First-principles data

NiZr4N5 in I4/m was studied in r²SCAN, where its volume equals 11.7 Å³ per atom.
NiAs-type PtSb in P6₃/mmc, no. 194 was studied in r²SCAN, where its volume equals 20.9 Å³ per atom. Experimentally, it has a volume of 20.10 Å³/atom (diffraction).
GeSnC in I4₁md, no. 109 was studied in LDA (remark: doubtful: it relaxed to a cell whose proportions differ from the given one's by over 8%), where its density of states within about 0.2 eV of the Fermi energy equals 0.288 states/eV per atom.
Within PBEsol, IrF₄ (iridium(IV) fluoride) in Fdd2, no. 43 (at 7.5 GPa) is found to have a volume of 11.3 Å³ per atom.